First-principles data

Within optB88-vdW, SrSnSeTe in Pmm2 is found to have an atomic volume of 33.4 Å^3/atom. SiSSe in C2/m (-3% isotropic strain within the (001) plane) was studied in DFT-r2SCAN, where its computed minimum direct band gap equals 3.000 eV. Within PET-OMat-S+D3(BJ) (machine-learned potential), CuAu-I ordered InGaAs₂ (+1% strain applied along the [001] axis) (remark: without LO-TO splitting) is found to have a highest optical phonon frequency at Γ of 240 1/cm. NbP (niobium phosphide) in R3m was studied in rSCAN, where its density of electronic states g(E) within roughly 0.2 eV on either side of the Fermi level equals 0.705 states/eV per atom and its average Fermi velocity equals 3.852 10⁵ m/s. Within SevenNet-0 (machine-learned potential), Mg₄Cd₂TeSe₅ in P1 is found to have a transverse sound velocity v_t of the polycrystalline aggregate of 1.949 km s⁻¹ and a θ_D from the mean sound velocity of 212.2 K. ZnV₂O₆ (zinc metavanadate) in C2 was studied in RS-DDH, where its computed VBM–CBM gap equals 4.74 eV. Experimentally, ZnV2O6 (C2/m) has a band gap of 2.09 eV (powder, diffuse reflectance). FePdPt₂ in P4/mmm (+1.5% strain applied along the [110] axis) was studied in N12, where its atomic volume equals 14.4 Å^3/atom. VPdNi₂Ge₂ in P4mm was studied in SevenNet-0 (machine-learned potential), where its softest optical mode frequency at q = 0 (negative if unstable) equals 58.23 1/cm. HfTaNb in P3m1 was studied in DFT-PBEsol, where its second-order elastic constant C13 equals 109.4 GPa, its second-order elastic constant C33 equals 248.2 GPa, its second-order elastic constant C44 equals 53.52 GPa, its unscreened plasma energy averaged over polarisation directions equals 5.067 eV, its in-plane Drude plasma frequency equals 4.539 eV and its intraband plasma energy for polarisation parallel to the c axis equals 5.984 eV. Within CHGNet 0.3.0 (machine-learned potential), Bi5SbWO12 in P1 (+4.5% biaxial strain in the (010) plane) is found to have an atomic volume of 16.8 Å^3/atom. Within DFT-r2SCAN, CuTlO₂ in R-3m is found to have a cell length a of 3.477 angstrom, a c lattice constant of 17.51 angstrom, a ρ_calc of 8.152 g cm⁻³ and a mean nearest-neighbour distance of 1.928 angstrom. Mg₂Cd₃S₄Se in Imm2 was studied in DFT-PBEsol (remark: without LO-TO splitting), where its highest optical phonon frequency at Γ equals 364 1/cm. Zr₃Te₅Se in R3 (lattice parameters set to Pt₃Te₅Se values) was studied in vdW-DF-cx, where its density of electronic states g(E) within roughly 0.2 eV on either side of the Fermi level equals 0.458 states/eV per atom. double perovskite Ba2ScNbO6 in Fm-3m (at 16 GPa) was studied in PBE0, where its computed minimum direct band gap equals 5.149 eV. AuRh in P-6m2 was studied in DFT-PBEsol, where its density of electronic states g(E) within roughly 0.2 eV on either side of the Fermi level equals 1.535 states/eV per atom, its average Fermi velocity equals 2.909 10⁵ m/s, its spin polarisation near the Fermi level equals -29.29 %, its largest atomic spin magnetic moment equals 0.465 μB, its unscreened plasma energy averaged over polarisation directions equals 6.156 eV and its in-plane Drude plasma frequency equals 6.252 eV. Within DFT-r2SCAN, AgBO₂ (silver metaborate) in C2/m is found to have a reciprocal of the direction-averaged inverse hole effective mass of 1.972 m₀. VPd₃Se₄ in P-43m was studied in DFT-PBEsol (remark: without LO-TO splitting), where its highest optical phonon frequency at Γ equals 318 1/cm. WPt₂Cu in Pmmm was studied in DFT-HSE06, where its bulk modulus equals 267 GPa. NiAl₅ in C2/m was studied in DFT-PBEsol (remark: without LO-TO splitting), where its highest optical phonon frequency at Γ equals 393 1/cm. ScPt₂Zn in I4/mmm (-2.25% strain applied along the [100] axis) was studied in optB86b-vdW, where its density of electronic states g(E) within roughly 0.2 eV on either side of the Fermi level equals 0.301 states/eV per atom and its average Fermi velocity equals 7.205 10⁵ m/s. Ga2TaAsO8 in Cmmm (-2.4% biaxial strain in the (010) plane) was studied in EV93, where its direction-averaged optical dielectric constant equals 4.459 and its direction-averaged n(0) equals 2.112. Within DFT-r2SCAN, Pt₆Zn₂N in P4/mmm is found to have an atomic volume of 14.5 Å^3/atom. Within MVS, Ir₃Zn in P-6m2 is found to have a density of electronic states g(E) within roughly 0.2 eV on either side of the Fermi level of 0.820 states/eV per atom and an average Fermi velocity of 4.107 10⁵ m/s. Within DFT-HSE06, Hf₂ZnCd in P4/mmm is found to have an average Fermi velocity of 4.474 10⁵ m/s.